Calculated properties

RbNaTe (space group P63/mmc); r2SCAN+rVV10; crystallographic density D_x: 3.61 g/cm3; E_coh: 2.65 eV/atom
MoB-type WB; DFT-PBE; crystallographic density D_x: 15.42 g/cm3; E_coh: 7.69 eV/atom; density of states at the Fermi level: 0.30 per eV per atom; vs experiment: density 16 g/cm³ (δ, tetragonal), cohesive energy 7.73 eV per atom (tetragonal, atomization energy from thermochemical data at 298 K)
Li2TeBr6 (space group P-31m); r2SCAN+rVV10; magnetic moment per atom: 0.0 μB/atom
BaBe2O3 (space group P6/mmm); hybrid DFT (HSE06); calculated band gap E_g: 3.5 eV
CeRu6B4 (space group P-6); DFT (r2SCAN); magnetic moment per atom: 0.0 μB/atom
Ba2AgWO6 (space group I4/m); DFT (r2SCAN); calculated minimum direct band gap: 0.44 eV
Mg3PN (space group R-3c); r2SCAN+rVV10; magnetic moment per atom: 0.0 μB/atom
CaAg2O2 (space group P41212); hybrid DFT (HSE06); E_f: -1.2 eV/atom
SrAg2SnSe4 (space group I-42m), NSP calculation; HSEsol; calculated band gap E_g: 0.2 eV
beta-VTeO4 (space group P21/c); r2SCANh; E_f: -1.9 eV/atom
A15 Ti3Ir (space group Pm-3n); DFT (r2SCAN); largest local moment: 0.34 Bohr magnetons; net magnetization: 0.07 T; absolute value of the spin polarization at E_F: 1 %; magnetic energy difference ΔE = E_other − E_FM (lowest-energy other order): -4.1 meV per magnetic atom
BaO2·2H2O (space group Cmm2); r2SCAN+rVV10; atomic volume: 10 A^3/atom
NaRh2H7 (space group I4/mmm); DFT (r2SCAN); magnetic moment per atom: 0.0 μB/atom
CeCo9Si4 (space group I4/mcm); DFT-PBEsol; atomic volume: 12 A^3/atom
CrVO3 (space group R-3), transition: Néel; PBE force theorem, Monte Carlo; T_N (magnetic force theorem): 153 K; vs experiment: CrVO3 (phase not stated): Néel temperature 163 K (approximate)
AgMn4F12 (space group Im-3m); DFT-PBE; E_f: -2.3 eV/atom
CdSb2O6 (space group P-31m); DFT-PBE; magnetic moment per atom: 0.0 μB/atom
CsCuCl3 (space group P4/m); r2SCAN+rVV10; E_f: -1.4 eV/atom
K2PdBr2Cl2 (space group C2); DFT (r2SCAN); calculated band gap E_g: 1.8 eV
Na5Hf2F13 (space group C2/m); DFT (r2SCAN); crystallographic density D_x: 4.55 g/cm3; formation energy with respect to competing phases: -20 meV per atom; E_coh: 5.08 eV/atom
NaNiO2 (space group Pmmn), pH: 7; a Pourbaix diagram (r2SCAN+U, with tabulated energies of ions and oxides); ΔG_pbx (pH 7, 1.23 V): 0.32 eV/atom; fraction of non-O, non-H atoms dissolved or released as gas at pH 7 and 1.23 V: 100 %; Pilling–Bedworth ratio for the O-containing solids formed at pH 7 and 1.23 V: 0.0
NaCaVO4 (space group Cmcm); r2SCAN+rVV10; G: 38 GPa; modulus of elasticity in tension: 99 GPa
CrOs3 (space group P63/mmc); DFT (r2SCAN); G: 224 GPa; modulus of elasticity in tension: 563 GPa
Pd8PtAs (space group C2/m); DFT-PBE; crystallographic density D_x: 12.06 g/cm3; formation energy with respect to competing phases: 33 meV per atom; E_coh: 3.95 eV/atom; density of states at the Fermi level: 1.37 per eV per atom